Benchmark for Li2ZnGe (F-43m)

### Lattice constant a
| source | value | notes |
|---|---|---|
| HSE06 | 6.117 Å | calculated |
| PBE | 6.168 Å | calculated |
| AM05 | 6.079 Å | calculated |
| r2SCAN+D4 | 6.075 Å | calculated |
| rev-vdW-DF2 | 6.129 Å | calculated |
| PBEsol | 6.074 Å | calculated |
| r2SCAN | 6.099 Å | calculated |
| revPBE+D3 | 5.943 Å | calculated |
| r2SCAN+D3 | 6.033 Å | calculated |
| LDA | 5.976 Å | calculated |
| HSEsol | 6.061 Å | calculated |
| PBE0 | 6.115 Å | calculated |
| r2SCAN+rVV10 | 6.076 Å | calculated |
| BEEF-vdW | 6.197 Å | calculated |
| lab | 6.14 Å | - |
| lab | 6.123 Å | cubic, single crystal, 298 K, single-crystal X-ray diffraction |
| lab | 6.114 Å | cubic, single crystal, 173 K, single-crystal X-ray diffraction |

### Volume
| source | value | notes |
|---|---|---|
| PBEsol | 14.01 Å³/atom | calculated |
| HSE06+D3 | 13.17 Å³/atom | calculated |
| r2SCAN | 14.17 Å³/atom | calculated |
| PBE | 14.66 Å³/atom | calculated |
| vdW-DF2 | 16.1 Å³/atom | calculated |
| LDA | 13.34 Å³/atom | calculated |
| PBE0 | 14.29 Å³/atom | calculated |
| PET-MAD-S 1.6 (machine-learned potential) | 14.03 Å³/atom | calculated |
| RPBE | 15.27 Å³/atom | calculated |
| r2SCAN0 | 14.1 Å³/atom | calculated |
| r2SCANh | 14.11 Å³/atom | calculated |
| vdW-DF-cx | 14.28 Å³/atom | calculated |
| BLYP | 15.39 Å³/atom | calculated |
| HSE06 | 14.32 Å³/atom | calculated |
| lab | 14.28 Å³/atom | diffraction |